When CuAu-ordered InAlAs2 (space group P-4m2) (+0.8% uniaxial strain along [110]) is calculated with PBEsol (remark: without LO-TO splitting), the highest zone-center phonon frequency is 343 cm-1. When SnGe3O8 (space group C2) (on the lattice of SnSi3O8) is calculated with PBE, the calculated band gap is 2.56 eV. We ran LDA on AgGeF6 (space group P-1) (on the lattice of AgSnF6) (remark: doubtful) and found that its calculated band gap is 0.00 eV. When zinc-blende GaP (space group F-43m) is calculated with vdW-DF-cx, the Poisson's ratio (Hill average) is 0.240, the Vickers hardness (empirical estimate) is 7.878 GPa, the longitudinal speed of sound in a polycrystal is 6.078 km/s, the transverse speed of sound in a polycrystal is 3.553 km/s and the elastic Debye temperature is 430.5 K. When it is measured, the Poisson's ratio is 0.307 (zincblende), the hardness is 940 kgf/mm² (zincblende), the longitudinal speed of sound is 6.32 km/s (298 K), the transverse speed of sound is 3.75 km/s and the Debye temperature is 445 K (cubic, 300 K). We ran PBE on a 2D sheet of SnZrSe4 (on the lattice of ZrSnS4) (remark: without LO-TO splitting) and found that its highest zone-center phonon frequency is 252 cm-1. When a sheet of In2SeS is calculated with WC, the formation energy is -0.45 eV/atom. When a 2D sheet of Sn2TiZrS8 (+3% biaxial strain in its plane) is calculated with r2SCAN, the ionization energy is 6.98 eV. We ran r2SCAN on CoNi4Si10 (space group Immm) (-3% biaxial strain in the (100) plane, other dimensions held) and found that its density of states within about 0.4 eV of the Fermi level is 0.151 states/eV per atom, its energy relative to the unstrained cell is 32.38 meV/atom and its mean in-plane stress, positive in tension is -14.68 GPa. When WHfO5 (space group C2/m) (Cm order with 71% unlike pairs) is calculated with PBE (remark: doubtful: it includes the strain energy of another functional's geometry), the energy relative to the Pm order is -40.82 meV/atom. We ran PBEsol on MnP-type iron monophosphide (remark: doubtful) and found that its density of states within about 0.2 eV of the Fermi level is 0.260 states/eV per atom. When NbScS3 (space group R-3) is calculated with SCAN, the calculated band gap is 0.00 eV. When In4TeSe2S (space group P3m1) (P3m1 order with 12% unlike pairs) is calculated with PBE+D3(BJ), the energy relative to the P3m1 order with 25% unlike pairs is 0.341 meV/atom. When dimolybdenum nitride (Mo2N) (space group I41/amd) (+2% uniaxial strain along [001], other dimensions held) is calculated with CHGNet 0.3.0 (machine-learned potential), the energy relative to the unstrained cell is 5.169 meV/atom and the uniaxial stress, positive in tension is 5.944 GPa. When hcp hafnium (space group P63/mmc) (+1% uniaxial strain along [11-20]) is calculated with PET-OMAD-S (machine-learned potential), the energy relative to the unstrained cell is 0.781 meV/atom and the uniaxial stress, positive in tension is 1.155 GPa. When zinc-blende manganese mononitride is calculated with AM05, the volume is 9.3 Å³/atom. When Zn2Cd2Se3Te (space group P3m1) is calculated with SevenNet-0 (machine-learned potential), the shear modulus (Hill average) is 14.19 GPa, the Young's modulus (Hill average) is 38.52 GPa, the elastic constant C11 is 63.89 GPa, the elastic constant C12 is 37.10 GPa, the elastic constant C13 is 31.26 GPa and the elastic constant C33 is 78.22 GPa. When Ti2HfPb3O9 (space group P4mm) is calculated with LDA (remark: doubtful: it includes the strain energy of another functional's geometry), the formation energy is -2.68 eV/atom. We ran PBE on Nb2TaC3 (space group P-3m1) and found that its density of states within about 0.2 eV of the Fermi level is 0.327 states/eV per atom. When Al5P2As3 (space group I-4m2) (-2% uniaxial strain along [100]) is calculated with GFN1-xTB (tight binding), the volume is 21.3 Å³/atom. We ran PBEsol on Ga2O3 (space group Pbcn) (-2.4% biaxial strain in the (001) plane) and found that its mean electron effective mass is 0.23 m_e. Experiment gives unstrained Ga2O3 (beta, monoclinic, C2/m) an electron mass of 0.28 m_e. When InGaSSe (space group R3m) is calculated with PBE+D3(BJ), the lattice constant a is 3.820 Å, the lattice constant c is 23.99 Å, the density is 4.857 g/cm³, the mean distance to the nearest neighbour is 2.507 Å, the shortest distance from S to its first shell of neighbours is 2.523 Å and the longest distance from S to its first shell of neighbours is 2.523 Å. When VCoSr2O6 (space group P4/mmm) (at 4 GPa) is calculated with PBEsol (remark: doubtful), the largest spin moment on one atom is 1.515 μB. When GaY2N3 (space group I4/mmm) is calculated with PBE, the hole mass (harmonic mean over directions) is 0.372 m_e. When Zn2Cd3MgO6 (space group P3m1) (P3m1 order with 0% unlike pairs) is calculated with MACE-MPA-0 (machine-learned potential), the volume is 14.6 Å³/atom. We ran LDA on Ti2NbCN2 (space group Amm2) and found that its density of states within about 0.4 eV of the Fermi level is 0.382 states/eV per atom. We ran SCAN on AlSb (space group F-43m) (+1% biaxial strain in the (001) plane) (remark: doubtful: the result may have an error that comes from the set-up or the analysis) and found that its mean electron effective mass is 0.33 m_e. As measured, unstrained AlSb (F-43m) has an electron mass of 0.3 m_e (approximate). When TiWSSe3 (space group P3m1) is calculated with PBEsol, the density of states within about 0.2 eV of the Fermi level is 0.218 states/eV per atom. We ran PBEsol on FeMgO2 (space group R-3m) (+1.6% biaxial strain in the (0001) plane) and found that its lattice constant a is 3.002 Å, its lattice constant c is 14.83 Å, its density is 4.827 g/cm³, its mean distance to the nearest neighbour is 2.113 Å, its shortest distance from Mg to its first shell of neighbours is 2.096 Å and its longest distance from Mg to its first shell of neighbours is 2.096 Å. When TlO4Cl (space group F-43m) (+1.5% biaxial strain in the (001) plane) is calculated with PET-OMAD-S (machine-learned potential), the volume is 18.2 Å³/atom. Experiment gives unstrained TlO4Cl (F-43m) a volume of 18.36 Å³/atom (diffraction). When Ga6P2As3Sb (space group P3m1) is calculated with PBEsol, the density of states within about 0.4 eV of the Fermi level is 0.427 states/eV per atom. We ran PBE on Li2SrTa2O7 (space group I4/mmm) (+2.4% biaxial strain in the (001) plane) and found that its energy relative to the unstrained cell is 14.40 meV/atom and its mean in-plane stress, positive in tension is 7.688 GPa. We ran PET-OMat-S (machine-learned potential) on lonsdaleite silicon (-0.5% uniaxial strain along [1-100]) and found that its energy relative to the unstrained cell is 0.247 meV/atom and its uniaxial stress, positive in tension is -0.801 GPa.